Simulation summary

Task: estimate the revPBE result for a (010) film of NbWMo (about 9 Å thick (on the ordered crystal's own axes), with Ta for the outermost Mo).
Answer: WF 4.25 eV

Task: estimate the WC result for Nb.
Answer: volume per atom 17.6 Å3/atom
As measured, it has a volume of 18.56 Å³/atom (diffraction).

Task: estimate the r²SCAN result for a neutral Br interstitial (Br_i) in wurtzite LiBr (36-atom host supercell).
Answer: total spin magnetic moment of the cell 1 Bohr magnetons and largest on-site spin moment 0.350 Bohr magnetons

Q: What does GGA-PBE give for the (110) facet of WMoN (P2/m) (7.4 Å thick)?
A: The near-Fermi-level density of states (DOS, window half-width ≈ 0.2 eV) is 0.653 states/eV per atom.

Q: What does GGA-PBE give for the (110) facet of TaRu2Al (P4/mmm) (8.8 Å thick)?
A: The WF is 4.65 eV.

Q: What does r²SCAN give for anatase TiO2 (I41/amd)?
A: The bulk modulus B is 199 GPa.
In experiments on it, the bulk modulus is 179 GPa (anatase, isothermal, high-pressure compression).

Task: estimate the SevenNet-0 (machine-learned potential) result for a neutral Ti vacancy (V_Ti) in ε-Ti2N (Ti-rich limit, 24-atom supercell).
Answer: energy of formation 3.45 eV

Q: What does GGA-PBE give for the (111) surface of FeSi2 (Fm-3m) (12.4 Å film)?
A: The surface energy per unit area is 1.32 J m⁻².

Q: What does GGA-PBE give for Cu2AlN2I (I-4m2)?
A: The calculated bandgap is 0.00 eV.

Q: What does revTPSS give for the (010) facet of Sc3InAlN5 (Imm2) (9.0 Å thick) (remark: doubtful: it includes the strain energy of another functional's geometry)?
A: The surface energy per unit area is 1.12 J m⁻².

Q: What does PET-OMat-S (machine-learned potential) give for Ti2Mo2CN (I-4m2)?
A: The polycrystalline shear modulus in the Voigt-Reuss-Hill approximation is 81.13 GPa, the Young's modulus E in the Hill approximation is 213.4 GPa, the single-crystal elastic constant C11 is 411.5 GPa, the single-crystal elastic constant C12 is 115.2 GPa, the single-crystal elastic constant C13 is 123.2 GPa and the single-crystal elastic constant C33 is 237.9 GPa.

Q: What does r²SCAN give for a Ge-on-P substitution (Ge_P) (next to 1 Al and 3 Ga) in GaAlP2 (R3m) (+4.5% equibiaxial strain in (0001) ∥ cubic {111}, replacing 1 in every 14)?
A: The total spin magnetic moment of the cell is 0.926 Bohr magnetons and the largest on-site spin moment is 0.100 Bohr magnetons.

Task: estimate the optB86b-vdW result for a two-dimensional structure of SnO (Pmn21) (4-layer slab) (remark: doubtful: it includes the strain energy of another functional's geometry).
Answer: energy of cleavage 0.39 J m⁻²

Task: estimate the GGA-PBE result for the (010) facet of Hf2Ti2CN (Cmmm) (3.8 Å thick).
Answer: near-Fermi-level density of states (DOS, window half-width ≈ 0.2 eV) 1.109 states/eV per atom

Task: estimate the LAK result for Ta2NbVO10 (Pm) (remark: doubtful: it includes the strain energy of another functional's geometry).
Answer: energy relative to the composition-weighted average of Ta3NbO10 and NbV3O10 in their Pm forms 13.39 meV/atom

Task: estimate the PBE0@PBE result for a two-dimensional structure of In8Te2Se5S (Pm) (2-layer slab) (remark: doubtful).
Answer: VBM depth below vacuum 6.13 eV

Q: What does GGA-PBEsol give for A15 Nb3Ge (Pm-3n) (remark: doubtful: the average over energy may be far from the value at the Fermi level itself, and can even change the other way)?
A: The near-Fermi-level density of states (DOS, window half-width ≈ 0.4 eV) is 1.019 states/eV per atom.

Q: What does rSCAN give for NaLiNb2O6 (R3) (remark: doubtful: it includes the strain energy of another functional's geometry)?
A: The energy relative to the composition-weighted average of LiNbO3 and NaNbO3 in their R3c forms is 16.79 meV/atom.

Task: estimate the GFN1-xTB (tight binding) result for B2NP (P3m1).
Answer: volume per atom 9.0 Å3/atom

Q: What does vdW-DF-cx give for a Fe-on-vanadium substitution (Fe_V) in HfVTe4 (P2/m) (1 of 4 replaced) (remark: doubtful: it includes the strain energy of another functional's geometry)?
A: The substitution energy E_sub is 1.41 eV.

Task: estimate the GGA-PBE result for Ni2AlAs (Pmc21).
Answer: near-Fermi-level density of states (DOS, window half-width ≈ 0.2 eV) 0.352 states/eV per atom

Task: estimate the PBE0@PBE result for a two-dimensional structure of SnGeSe2 (Pmc21) (3-layer slab) (remark: doubtful).
Answer: CBM depth below vacuum 3.74 eV

Task: estimate the GGA-PBEsol result for a (110) film of PdSn4 (about 8 Å thick, with Pb for the outermost Sn).
Answer: WF 3.97 eV

Task: estimate the GGA-PBEsol result for the (11-20) facet of Si5CGe4 (R3m) (3.8 Å thick).
Answer: surface energy per unit area 0.74 J m⁻²